{"formula": "ordered Mg0.25Zn0.75O", "sg": "P3m1, No. 156", "case": "(11-20)-plane biaxial strain: -2.4%", "xc": "rigid-ion Morse (force field)", "lowest zone-center optical phonon frequency (negative if imaginary) [cm⁻¹]": 78.68}
{"formula": "AlSrSi", "sg": "P-6m2, No. 187", "xc": "PBEsol", "volume per atom [Å³/atom]": 24.2}
{"formula": "dhcp palladium", "sg": "P63/mmc, No. 194", "xc": "PBE", "volume per atom [Å³/atom]": 15.3, "experiment": "Pd (Fm-3m): volume = 14.71 Å³/atom (diffraction)"}
{"formula": "MnFeCO4", "sg": "Pnma", "xc": "r²SCAN", "net spin moment [μB per atom]": 0.00}
{"formula": "WCaBa2S6", "sg": "I4/m, No. 87", "case": "(001)-plane biaxial strain: -2%", "xc": "PBEsol", "volume per atom [Å³/atom]": 23.6}
{"formula": "K2CdSiSe4", "sg": "I-4", "xc": "LDA", "remark": "doubtful: it includes the strain energy of another functional's geometry", "ΔHf [eV per atom]": -0.81}
{"formula": "WMo3Se2Te6", "sg": "P3m1", "case": "+0.75% uniaxial strain along [0001]", "xc": "rVV10", "avg. transverse strain εT [%]": -0.063}
{"formula": "MoReC2Se2", "sg": "P2/m", "xc": "PBE", "volume per atom [Å³/atom]": 16.0}
{"formula": "Mg3F2Br4", "sg": "I4/mmm, No. 139", "case": "biaxially strained by +2.4% in the (001) plane, cell otherwise fixed", "xc": "HSE06@PBE", "calculated bandgap [eV]": 4.42}
{"formula": "rock-salt CaSe", "sg": "Fm-3m", "case": "+3.38% shear strain between [001] and [110]", "xc": "PBE+D3(BJ)", "calculated bandgap [eV]": 1.90, "experiment": "unstrained CaSe (Fm-3m): band gap = 3.85 eV"}
{"formula": "SbI3 (antimony triiodide)", "case": "two-dimensional crystal", "xc": "LDA", "CBM depth below vacuum [eV]": 4.08}
{"formula": "SiZr2NbO8", "sg": "P-4m2, No. 115", "xc": "PBEsol", "calculated bandgap [eV]": 0.00}
{"formula": "ordered ZnSe0.25S0.75", "sg": "P-43m, No. 215", "xc": "SCAN", "hole effective mass mh* harmonically averaged over directions [m_0]": 0.361}
{"formula": "Cu2H2OS", "sg": "Pm, No. 6", "xc": "PBE", "density [g/cm3]": 4.131, "mean distance to the closest neighbouring atom [Å]": 1.487, "lattice constant a [Å]": 4.295, "lattice parameter b [Å]": 3.760, "lattice angle β of the conventional cell [°]": 90.04, "average first-shell bond length around the Cu site [Å]": 2.148}
{"formula": "CoLi2Cl4", "sg": "Cmmm, No. 65", "xc": "PBE", "highest spin moment of any atom [μB]": 2.517, "experiment": "ordered moment = 2.1 μB (for Co, 1.5 K, zero-field neutron powder diffraction)"}
{"formula": "MnVAs", "sg": "P4/nmm, No. 129", "case": "(100)-plane biaxial strain: +0.75%", "xc": "PBE", "remark": "doubtful: the cells may differ in a second way, such as a distortion that only some of them made, so their differences needn't come from the stated change", "net spin moment [μB per atom]": 0.76}
{"formula": "Cd2Ta2O7", "sg": "Fd-3m", "xc": "MACE-MPA-0 (machine-learned potential)", "compression modulus [GPa]": 164}
{"formula": "CdZn2S2Se", "sg": "P3m1", "xc": "PBE+D3(BJ)", "hole effective mass mh* harmonically averaged over directions [m_0]": 0.355}
{"formula": "Mg2RbAsS", "sg": "I-4m2, No. 119", "case": "lattice fixed to that of RbCd2AsS", "xc": "PET-MAD-S 1.6 (machine-learned potential)", "lowest zone-center optical phonon frequency (negative if imaginary) [cm⁻¹]": 45.55}
{"formula": "SnS2 (tin disulfide)", "sg": "Fd-3m, No. 227", "case": "+1.6% [111] uniaxial strain", "xc": "PBEsol", "lattice constant a [Å]": 10.39, "density [g/cm3]": 4.328, "mean distance to the closest neighbouring atom [Å]": 2.574, "minimum distance from Sn to its nearest neighbors [Å]": 2.569, "maximum distance from Sn to its first-shell neighbors [Å]": 2.584, "avg. transverse strain εT [%]": -0.255, "experiment": "unstrained SnS2 (P-3m1): density = 4.3 g/cm³"}
{"formula": "Al2NiCo", "sg": "Cmmm, No. 65", "case": "(001)-plane biaxial strain: +1%", "xc": "PET-OMat-S (machine-learned potential)", "volume per atom [Å³/atom]": 11.9}
{"formula": "rock-salt ZrN", "sg": "Fm-3m", "xc": "LDA", "DOS near EF (about ±0.2 eV) [states/eV per atom]": 0.340, "average Fermi velocity [10⁵ m/s]": 10.04}
{"formula": "AlY3N4", "sg": "Cmmm, No. 65", "case": "42% unlike-species pairs, Immm ordering", "xc": "PBEsol", "ΔHf [eV per atom]": -1.54}
{"formula": "NbWS2Se2", "sg": "P3m1, No. 156", "xc": "optB88-vdW", "lowest zone-center optical phonon frequency (negative if imaginary) [cm⁻¹]": 22.42}